## orthorhombic KIn(TeO3)2 (Pnma, No. 62), at the r2SCAN geometry
LC-ωPBE results
calculated energy band gap: 9.15 eV

## trirutile cobalt(II) tantalate, structure from r2SCAN with the rVV10 vdW correction
HSE06 hybrid DFT results
remark: on the structure from r²SCAN+rVV10
electronic dielectric constant: 4.86

## CuInTe2 (I-42d)
BLYP results
G (polycrystalline average): 18.1 GPa
E (polycrystalline average): 46.1 GPa
Poisson coefficient ν in the isotropic approximation: 0.274
single-crystal elastic constant C11: 49.6 GPa
single-crystal elastic constant C12: 26.7 GPa
single-crystal elastic constant C13: 26.1 GPa
experiment: Young's modulus 64 GPa (chalcopyrite, ultrasound), Poisson's ratio 0.313

## gallium(III) nitride (GaN), at the r2SCAN geometry
an optimally tuned hybrid with spin-orbit coupling results
calculated minimum direct energy gap: 3.48 eV
experiment: band gap 3.42 eV (direct)